DFT results

Task: estimate the LDA (VWN) result for Ba1 In3 Mg1 in I$\bar{4}$m2, tetragonal (uniaxial strain ε = +1.5% along [100]).
Answer: density of states within about 0.2 eV of the Fermi level 0.353 states/eV per atom

Q: What does rev-vdW-DF2 give for SnTe3 in Pmmn?
A: The density of states within about 0.2 eV of the Fermi level is 0.601 states/eV per atom.

Task: estimate the r²SCAN result for Ga3 Pt4 Y2 Zn1 in P$\bar{4}$m2, tetragonal.
Answer: density of states within about 0.2 eV of the Fermi level 0.409 states/eV per atom

Q: What does revTPSS give for Sn2Si2CGe3 in Cmm2 (+4.5% shear strain between [001] and [010])?
A: The density of states within about 0.2 eV of the Fermi level is 0.187 states/eV per atom.

Q: What does r²SCAN give for Co1 Ni1 Pd2 in I4/mmm, tetragonal (remark: doubtful: it relaxed to a cell whose proportions differ from the given one's by over 8%)?
A: The density of states within about 0.2 eV of the Fermi level is 0.861 states/eV per atom, the mean Fermi velocity is 3.380 10⁵ m/s, the spin polarisation near the Fermi level is -71.63 %, the shear modulus (Hill average) is 65.05 GPa, the Young's modulus (Hill average) is 174.5 GPa and the elastic constant C11 is 263.1 GPa.

Task: estimate the TM result for Heusler MnCo$_{2}$Ge.
Answer: density of states within about 0.2 eV of the Fermi level 0.324 states/eV per atom, mean Fermi velocity 4.980 10⁵ m/s, spin polarisation near the Fermi level 98.95 % and largest spin moment on one atom 3.017 μB
Experiment gives it an ordered moment of 3.25 μB (for Mn, XMCD).

Q: What does PBEsol give for Mo3Cu in Pm-3n (on the lattice of Mo3Pt)?
A: The density of states within about 0.2 eV of the Fermi level is 0.843 states/eV per atom.

Task: estimate the PBEsol result for L10 MnRh (lattice parameters set to VRh values).
Answer: density of states within about 0.2 eV of the Fermi level 1.469 states/eV per atom, mean Fermi velocity 3.464 10⁵ m/s, spin polarisation near the Fermi level 13.98 % and largest spin moment on one atom 2.857 μB
In experiments on unstrained MnRh (tetragonal CuAu (L1_0) type, P4/mmm), the ordered moment is 2.3 μB (for Mn, 77 K, neutron diffraction).

Q: What does TASK give for Y8Pd in P-62m (-2.4% biaxial strain in the (0001) plane)?
A: The density of states within about 0.2 eV of the Fermi level is 1.027 states/eV per atom.

Task: estimate the N12 result for Ta3 Ti2 V3 in Immm, orthorhombic (at 10 GPa).
Answer: density of states within about 0.2 eV of the Fermi level 1.574 states/eV per atom

Q: What does HISS give for Fe5 Zn1 in Cmmm, orthorhombic (remark: doubtful: it relaxed to a cell whose proportions differ from the given one's by over 8%)?
A: The density of states within about 0.2 eV of the Fermi level is 0.303 states/eV per atom, the spin polarisation near the Fermi level is -25.97 % and the largest spin moment on one atom is 3.247 μB.

Task: estimate the BEEF-vdW result for La1 Pd1 in Pnma, orthorhombic (lattice parameters set to PuPd values).
Answer: density of states within about 0.2 eV of the Fermi level 0.817 states/eV per atom

Q: What does vdW-DF-C09 give for Pd1 S6 Ta2 in C2/m, monoclinic?
A: The density of states within about 0.2 eV of the Fermi level is 0.144 states/eV per atom.

Q: What does PBEsol give for Ge1 La1 Zn1 in P6$_{3}$/mmc, hexagonal?
A: The density of states within about 0.2 eV of the Fermi level is 0.739 states/eV per atom, the shear modulus (Hill average) is 57.46 GPa, the Young's modulus (Hill average) is 139.0 GPa, the elastic constant C11 is 173.4 GPa, the elastic constant C12 is 45.36 GPa and the elastic constant C13 is 44.86 GPa.

Task: estimate the PBEsol result for ordered InAs$_{0.4}$Sb$_{0.6}$ in R3m, rhombohedral.
Answer: density of states within about 0.2 eV of the Fermi level 0.047 states/eV per atom

Q: What does LDA give for Hf5MoCo4 in P4/mmm (+4.5% shear strain between [100] and [001])?
A: The density of states within about 0.2 eV of the Fermi level is 1.016 states/eV per atom, the spin polarisation near the Fermi level is -0.99 % and the largest spin moment on one atom is 0.431 μB.